Simulation summary

NbTaCo10 in P312, no. 149, at 1.5 gigapascals
functional: DFT-r2SCAN
total magnetic moment per atom: 1.13 μ_B/atom

Na2Fe2OSe2 in I4/mmm, no. 139, parallel spins
functional: DFT (LDA)
total magnetic moment per atom: 0.72 μ_B/atom

YLuCr2O8 in I-4m2, no. 119, ferromagnetic
functional: DFT-PBEsol
total magnetic moment per atom: 0.17 μ_B/atom

Fe3Mn2Pt4Ni3 in P2/m
functional: EV93
remark: not the ground state
total magnetic moment per atom: 1.58 μ_B/atom

Ca2FeMoO6 in P4/mmm
functional: DFT-HSE06
remark: doubtful
total magnetic moment per atom: 0.40 μ_B/atom
measured: Ca2FeMoO6 (monoclinic double perovskite, P21/c): saturation moment per atom 0.37 μB (ceramic, SQUID magnetometry)

WNi7 in Fm-3m, no. 225, +1.6% uniaxial deformation along [111]
functional: DFT-HSE06
remark: doubtful
total magnetic moment per atom: 0.15 μ_B/atom

Mn3Ge in Pm-3m, no. 221, +1.5% uniaxial deformation along [001]
functional: DFT-r2SCAN
total magnetic moment per atom: 2.31 μ_B/atom
measured: unstrained Mn3Ge (D0_22, I4/mmm): saturation moment per atom 0.23 μB (298 K, composition Mn3.4Ge)

CrTi2NbN4 in I-4m2, no. 119
functional: DFT-r2SCAN
total magnetic moment per atom: 0.37 μ_B/atom

Ag2FeCuAs2O8 in P-4, no. 81
functional: DFT (LDA)
total magnetic moment per atom: 0.31 μ_B/atom

Ag2RuBr6 in R-3
functional: B3PW91
total magnetic moment per atom: 0.22 μ_B/atom

Ni8Ga in I4/mmm, no. 139
functional: HSEsol
total magnetic moment per atom: 0.61 μ_B/atom

CeRuBiO in P4/nmm
functional: DFT-PBEsol
total magnetic moment per atom: 0.21 μ_B/atom

Mn4P3 in C2/m, no. 12, at 9 gigapascals
functional: DFT-PBEsol
remark: doubtful: the cells may be in different spin or electronic states, so their differences needn't come from the stated change
total magnetic moment per atom: 0.40 μ_B/atom

D019 Fe3Ga in P63/mmc, +3% biaxial strain in the (0001) plane
functional: WC
total magnetic moment per atom: 1.58 μ_B/atom

TaMoCo5Pt in C2, no. 5
functional: DFT-r2SCAN
total magnetic moment per atom: 0.49 μ_B/atom

ZrVS3Se in Pm, no. 6, -1.5% uniaxial deformation along [010]
functional: rVV10
total magnetic moment per atom: 0.17 μ_B/atom

C20H14MnS10 in P-1, no. 2
functional: LDA+U
total magnetic moment per atom: 0.11 μ_B/atom

RaMoF6 in R-3m, no. 166, -2% (11-20) biaxial strain
functional: DFT-PBEsol
total magnetic moment per atom: 0.25 μ_B/atom

TiRhCoPb in F-43m
functional: EV93
remark: not the ground state
total magnetic moment per atom: 0.50 μ_B/atom

Eu2BiSb2 in Immm, no. 71, at 2 gigapascals
functional: N12
total magnetic moment per atom: 2.74 μ_B/atom

FeCo3Pd in P-1, no. 2, +1% uniaxial deformation along [010]
functional: DFT-r2SCAN
total magnetic moment per atom: 1.73 μ_B/atom

GeTiSe3 in R-3, at 4.5 GPa
functional: sX-LDA
remark: doubtful: a missing or small moment may come from starting with too little spin, or none
total magnetic moment per atom: 0.00 μ_B/atom

Y3TaCo8 in R3m
functional: DFT (LDA)
total magnetic moment per atom: 0.00 μ_B/atom

Ta3MnO8 in Cm, on the lattice of V3MnO8
functional: DFT-HSE06
total magnetic moment per atom: 0.33 μ_B/atom

Mo2MnS2Se4 in P3m1, no. 156
functional: rVV10+SOC
remark: not the ground state; doubtful: the run may have ended in a false, metastable or unconverged electronic or spin state
total magnetic moment per atom: 0.20 μ_B/atom

Ti2Fe2RhPdAl2 in P-4m2, no. 115
functional: DFT-PBEsol
total magnetic moment per atom: 0.03 μ_B/atom

MgSc2Co in P4/mmm
functional: DFT-PBEsol
total magnetic moment per atom: 0.11 μ_B/atom

HfCr2In in P4/mmm, no. 123
functional: AM05
remark: not the ground state
total magnetic moment per atom: 1.13 μ_B/atom

Fe5MnPt6 in Immm
functional: DFT-PBEsol
remark: not the ground state
total magnetic moment per atom: 1.64 μ_B/atom

Gd2NBi in P4/nmm, no. 129
functional: DFT-r2SCAN
total magnetic moment per atom: 3.50 μ_B/atom

SmAgTe2 in R-3m, no. 166
functional: DFT-PBEsol
total magnetic moment per atom: 1.29 μ_B/atom

VAu4 in C2/m, no. 12, +1% (100) biaxial strain
functional: DFT-PBEsol
total magnetic moment per atom: 0.00 μ_B/atom
measured: unstrained VAu4 (phase not stated): saturation moment per atom 0.166 μB (4.2 K, at 44 kOe, ordered by annealing under compression)